| crystal | symmetry | functional | electron-phonon coupling constant λ | electrons' mean free path at 300 K [nm] | expt. |
|---|---|---|---|---|---|
| monoclinic ordered Ta0.5Nb0.5 | P2_1/m | DFT-r2SCAN | 1.183 | 2.566 | NbTa (alloy, Im-3m): electron–phonon coupling constant = 0.78 (by McMillan's formula, from measured Tc and Debye temperature) |